HSE06@PBE gives ordered KBeAs0.5P0.5 (P-6m2, hexagonal) a computed bandgap of 1.61 eV.
PET-OMAD-S+D3(BJ) (machine-learned potential) predicts that ordered In0.75Ga0.25Se0.5S0.5 (P3m1, trigonal) (-1.5% biaxial strain in the (0001) plane) has a strain energy of 3.472 meV/atom and a mean in-plane stress σ∥ (positive = tensile) of -1.504 GPa.
PBE+D3 predicts that ordered InGa0.5Al0.5Se3 (R3, rhombohedral) (remark: doubtful) has a DOS near EF (about ±0.2 eV) of 0.018 states/eV per atom.
PBE+D3(BJ) predicts that AlBP2 (P-6m2, hexagonal) (remark: doubtful: the cell's symmetry or starting geometry may have kept it from a lower structure) has an a of 3.274 Å, a cell length c of 26.59 Å, a mass density of 2.683 g/cm³, a ⟨dNN⟩ of 2.099 Å, a shortest P–X distance (X in the first shell) of 1.890 Å and a longest P bond length in the first coordination shell of 2.356 Å.
GGA-PBE predicts that TiWRh2 (P4/mmm, tetragonal) (+1.6% biaxial strain in the (001) plane, other dimensions held) has a DOS near EF (about ±0.2 eV) of 0.922 states/eV per atom, a Fermi velocity averaged over the Fermi surface of 3.639 10⁵ m/s, a strain energy of 12.30 meV/atom and a mean in-plane stress σ∥ (positive = tensile) of 7.897 GPa.
GGA-PBEsol gives marcasite-type FeP2 (Pnnm) a mass density of 5.309 g/cm³, a ⟨dNN⟩ of 2.214 Å, an a of 4.920 Å, a b-axis lattice constant of 5.581 Å, a cell length c of 2.684 Å and a mean bond length between the P site and its 4 nearest neighbours of 2.230 Å. When it is measured, the density is 5.12 g/cm³ (X-ray) and a = 4.99 Å (oP6, on the paper's own axes).
LDA gives TiV2NbO8 (Pmmm, orthorhombic) (+1.6% uniaxial strain along [100], other dimensions held) a DOS near EF (about ±0.4 eV) of 0.531 states/eV per atom, a spin polarization near the Fermi level of 74.49 % and a largest local magnetic moment (spin contribution) of 1.274 μB.
mBJ predicts that ordered Ca0.5Sr0.5HfO3 (P4/mmm, tetragonal) has an average electron effective mass of 0.62 m_0.
PET-OMAD-S (machine-learned potential) predicts that double perovskite barium yttrium niobate has a cell volume per atom of 14.9 Å3/atom. In the lab, it shows a volume of 14.99 Å³/atom (diffraction).
PET-MAD-S 1.6 (machine-learned potential) predicts that InAl5As6 (Pmm2, orthorhombic) has a formation energy of -0.57 eV/atom.
GGA-PBE predicts that InAl4BN6 (P3m1, trigonal) (remark: doubtful) has an average electron effective mass of 0.43 m_0.
rSCAN gives a free-standing 2D crystal of AlIn4GaTe3Se3 (+1.5% biaxial strain in its plane) (remark: doubtful) a valence band maximum below the vacuum level of 5.69 eV.
GGA-PBEsol predicts that MnCoPtNi (Pmmm, orthorhombic) has a magnetic moment of 1.15 μB per atom.
GGA-PBEsol predicts that yttrium(III) chloride (P6_3/m, hexagonal) has an average electron effective mass of 1.16 m_0.
MACE-MPA-0 (machine-learned potential) predicts that Sc2SiO5 (Cmc21) has a formation energy of -3.27 eV/atom.
GGA-PBE predicts that YSc2N3 (C2/m, monoclinic) (C2/m order with 50% unlike pairs) has a cell volume per atom of 12.6 Å3/atom.
GGA-PBEsol gives ordered Sc0.5Al0.5N (P3m1, trigonal) (at 5 GPa) a compression modulus of 173 GPa.
GFN1-xTB (tight binding) predicts that In5NAs4 (R3m, rhombohedral) has a cell volume per atom of 25.3 Å3/atom.
GGA-PBE predicts that Mn2FePd3 (Pmmm, orthorhombic) (remark: not the ground state) has a DOS near EF (about ±0.2 eV) of 0.706 states/eV per atom, a spin polarization near the Fermi level of -57.87 % and a largest local magnetic moment (spin contribution) of 3.643 μB.
GGA-PBEsol predicts that a free-standing 2D crystal of ordered Sn0.5Ge0.5Sc2Se2Te2 (remark: doubtful) has an EA of 4.73 eV.
GGA-PBE predicts that La2ZrCo10Ni6 (R3m) has an a of 8.416 Å and a cell length c of 12.55 Å.
SevenNet-l3i5 (machine-learned potential) predicts that NbSnSi4Ge6 (C222, orthorhombic) (remark: without LO-TO splitting) has a highest optical phonon frequency at Γ of 365 cm^-1.
GGA-PBEsol predicts that HgZn5S6 (P3m1, trigonal) has a formation energy of -0.70 eV/atom.
PBE+D3 gives BiSb3Te6 (Pm) a computed bandgap of 0.00 eV. In the lab, BiSb3Te6 (alloy, R-3m) shows a band gap of 0.17 eV (FTIR absorption edge).